First-principles data

formula  symmetry  case  method  remark  result  measured
Ge2Mn2Zr  I4/mmm, no. 139  -  r2SCAN  -  ρ 7.35 g/cc; atomization energy per atom 4.40 eV atom⁻¹; D(EF) 0.475 per eV per atom  -
HfNO2Y  Cm, no. 8  -  HSE06  -  theoretical Eg 3.68 eV  -
PbS3Sn  Pnma, no. 62  -  r2SCAN  -  ρ 5.75 g/cc; decomposition energy ΔEd (compound minus competing phases) -11 meV atom⁻¹; atomization energy per atom 3.56 eV atom⁻¹  density 5.96 g/cm³ (orthorhombic)
Co3CuKO8  C2/m, no. 12  -  r²SCAN+U  -  theoretical Eg^dir 0.99 eV  -
BaMg4SiAs2  P63/mmc  -  HSE06  -  theoretical Eg 1.10 eV  -
TiNbHg8  Pm-3m  -  r2SCAN  -  ρ 10.27 g/cc; decomposition energy ΔEd (compound minus competing phases) 277 meV atom⁻¹; atomization energy per atom 1.22 eV atom⁻¹; D(EF) 0.61 per eV per atom  -
Mn2NiPtSb2  Amm2, no. 38  -  r2SCAN  -  atomic volume 17.3 Å^3/atom  -
Ba3Cl2In2O5  I4/mmm, no. 139  -  an optimally tuned hybrid (PBE-based)  -  tuned short-range Hartree–Fock exchange fraction 22.7 %; spatial spread of the Wannier orbital on which the hybrid functional is tuned 1.43 Å²  -
CoNi3P2Zn2  Pm, no. 6  -  r2SCAN  -  bulk modulus K 148 GPa  -
Fe3Li4O8V  R-3m, no. 166  -  r²SCAN+U  -  maximum local magnetic moment 3.98 μ_B; magnetisation μ0M 1.04 T; magnetic energy difference ΔE = E_other − EFM (lowest-energy other order) -54 meV per magnetic atom  -
GdMg2  Fd-3m, no. 227  -  r²SCAN+rVV10  -  maximum local magnetic moment 7.65 μ_B; magnetisation μ0M 0.00 T; spin polarization ratio at the Fermi energy (absolute value) 0.0 %; magnetic energy difference ΔE = E_other − EFM (lowest-energy other order) -12 meV per magnetic atom  -
Cl8CrHgZn3  C2, no. 5  -  r²SCAN+U  -  maximum local magnetic moment 3.30 μ_B; magnetisation μ0M 0.00 T; magnetic energy difference ΔE = E_other − EFM (lowest-energy other order) -102 meV per magnetic atom  -
ZrIrGe  Pnma  -  r2SCAN  -  modulus of rigidity 97 GPa; Young's modulus 250 GPa  -
Cr2LiN2  I4/mmm, no. 139  -  r2SCAN  -  ρ 4.58 g/cc; atomization energy per atom 4.27 eV atom⁻¹; D(EF) 0.222 per eV per atom  -
Cs2NbTe4Tl  I-42d, no. 122  -  HSE06  -  theoretical Eg^dir 2.28 eV; bandgap calculated with spin–orbit coupling (SOC) 2.13 eV  -
RhTh  Pnma, no. 62  -  r2SCAN  -  atomic volume 23.2 Å^3/atom  -
BaLa2Se4  I-42d  -  G₀W₀@r²SCAN (with r²SCAN's spin-orbit coupling added)  -  theoretical spin-orbit-corrected G0W0 minimum direct gap 3.00 eV; theoretical G0W0+SOC direct–fundamental gap difference 0.00 eV  -
Ba2NSnSr  Cmcm, no. 63  -  r²SCAN+rVV10  the magnetic order is undecided  maximum local magnetic moment 0.29 μ_B; magnetisation μ0M 0.00 T; spin polarization ratio at the Fermi energy (absolute value) 0.0 %; magnetic energy difference ΔE = E_other − EFM (lowest-energy other order) -2.7 meV per magnetic atom  -
AgCl  F-43m  -  r²SCAN+rVV10  -  atomic volume 26.2 Å^3/atom  AgCl (Fm-3m): volume 21.33 Å³/atom (diffraction)
LiO2Ta  P63/mmc, no. 194  -  PBE  -  theoretical Eg^dir 1.91 eV  -
K4Mn2Sb4Ti  I-42m, no. 121  -  a study of an altermagnet's splitting in HSE06 (with r²SCAN+rVV10's k-mesh correction)  from a coarse k-mesh  mean AM spin splitting at the HSE06 level 0.266 eV  -
farringtonite magnesium phosphate  P21/c, no. 14  -  r²SCAN+rVV10  -  ρ 2.79 g/cc; decomposition energy ΔEd (compound minus competing phases) 9 meV atom⁻¹; atomization energy per atom 5.61 eV atom⁻¹  density 2.76 g/cm³ (farringtonite, calculated X-ray density)
Cl4GeLiTl  Cc, no. 9  -  r2SCAN  -  theoretical Eg^dir 3.87 eV  -
As7Co3Na2Ni9  P-6, no. 174  -  r2SCAN  -  atomic volume 13.4 Å^3/atom  -
BaCrHO2  Cmcm  -  PBE  -  maximum local magnetic moment 1.91 μ_B; magnetisation μ0M 0.00 T; magnetic energy difference ΔE = E_other − EFM (lowest-energy other order) -317 meV per magnetic atom  -
Na2Cd(SO4)2·2H2O  P21/c  -  evGW0 from r²SCAN  -  minimum vertical QP gap in eigenvalue-only self-consistent GW with fixed W (evGW0) 8.47 eV  -
CoRh2O4 (cobalt rhodite)  Fd-3m, no. 227  -  r²SCAN+U  -  maximum local magnetic moment 2.48 μ_B; magnetisation μ0M 0.00 T; magnetic energy difference ΔE = E_other − EFM (lowest-energy other order) -6 meV per magnetic atom  ordered moment 3.11 μB (for Co, at 4 K, by neutron diffraction, on a powder)
CsS3Ta  Cmc21, no. 36  nonmagnetic calculation  r2SCAN  -  formation energy from the elements -1.37 eV atom⁻¹  -
Au2PbSr6  Immm, no. 71  -  r2SCAN  -  formation energy from the elements -0.59 eV atom⁻¹  -
Au3KTe2  P-3m1, no. 164  -  HSE06  -  theoretical Eg 1.51 eV  -
Sc3IrPt2Sn3  P-62m  -  r2SCAN  -  net spin moment 0.00 Bohr magnetons per atom  -
ordered Ba0.5Sr0.5Fe2O4  P-31m, no. 162  -  r²SCAN+U  -  ρ 4.59 g/cc; decomposition energy ΔEd (compound minus competing phases) -20 meV atom⁻¹  -